Crystal  Symmetry  Case  expt.  Functional  Volume per atom [Å³ per atom]
Ti2RhGa  Pmmm, #47  -  -  PET-OMat-S (machine-learned potential)  15
HgZn3Se2Te2  P3m1, #156  -  -  PBE  28
SiC  Pmm2, #25  (010)-plane biaxial strain: +1.2%  unstrained SiC (51-layer polytype, R3m): volume = 10.34 Å³/atom (diffraction)  SevenNet-0 (machine-learned potential)  11
YAl2BN4  P3m1, #156  -  -  PBE  11
ordered Ge0.75Si0.25  P-6m2, #187  under uniaxial strain of +1% in the [0001] direction  -  PET-OMAD-S (machine-learned potential)  22
alpha-Ti  P6_3/mmc, #194  pressurized to 16 GPa  Ti (P63/mmc) at ambient pressure: volume = 17.64 Å³/atom (diffraction)  GFN1-xTB (tight binding)  17
ordered Cs0.5Li1.5S  P-3m1, #164  (0001)-plane biaxial strain: -1%  -  PW91  34
Ba4HfO6  R-3c, #167  under uniaxial strain of +1% in the [0001] direction  -  SevenNet-l3i5 (machine-learned potential)  19
Cu2FeSn  Amm2, #38  pressurized to 2 GPa  -  PBE  14
cubic GeTe  Fm-3m  -  volume = 27.27 Å³/atom (diffraction)  PBEsol  26
Sr2PbSnO6  P4/mmm, #123  -  -  PBEsol  14
Mg2CdZnO4  Amm2  -  -  MACE-MPA-0 (machine-learned potential)  14